Simulation summary

Ti (Fm-3m), (110) surface plane, 11.5 Å thick film
functional: MACE-MPA-0 (machine-learned potential)
γ_surf: 1.89 J m-2
measured: Ti (phase not stated): mean surface energy 1.69 J/m² (at the melting point)

Sn2SiGeC4 (P-4m2), neutral tin on the silicon site, 32-atom host supercell
functional: rVV10
computed width of the largest electronic gap close to E_F: 1.446 eV
computed energy gap between occupied and unoccupied states: 1.446 eV

2H graphite (C), 2D slab, 1-layer slab
functional: r2SCAN+rVV10
remark: doubtful
work function Φ: 4.28 eV
measured: C (graphene monolayer, P63/mmc): work function 4.4 eV (monolayer, UPS)

Mg2Ga3AlO8 (Cm), fluorine substituting for oxygen (site 6 of 6), 12.5% F doping
functional: DFT-PBE
lattice parameter a: 10.52 Å
unit-cell parameter b: 6.075 Å
unit-cell edge length c: 6.061 Å
doped-site bond distance d_avg, averaged over the 4 nearest neighbours: 2.191 Å
change in cell volume per atom: 6.114 %